[PET-OMAD-S (machine-learned potential)] monoclinic La2YLuPSbBi2 (Pm, #6): isotropic shear modulus μ (Hill approximation) = 21.07 GPa, E_Hill = 55.92 GPa, maximum phonon frequency at Γ (simulation cell) = 210.0 cm⁻¹, La2Y2PSbBi2–La2Lu2PSbBi2 mixing energy (P2/m endmembers as reference) = -0.010 meV/atom, Poisson's ratio νH in the Hill approximation = 0.327, longitudinal wave velocity of the polycrystalline aggregate = 3.274 km/s
[vdW-DF-cx] L12 YAl3: formation energy per atom = -0.46 eV atom⁻¹ [lab value: YAl3 (P63/mmc): formation enthalpy = -185.6 kJ/mol (Calvet calorimetry)]
[PBEsol] Cu2HgGeSSe3 (Cm), at 2 GPa: min. optical phonon freq. at Γ (imag. as negative) = 32.46 cm⁻¹
[r²SCAN] Ni2AgGe (P4/mmm): calculated band gap Eg = 0.00 eV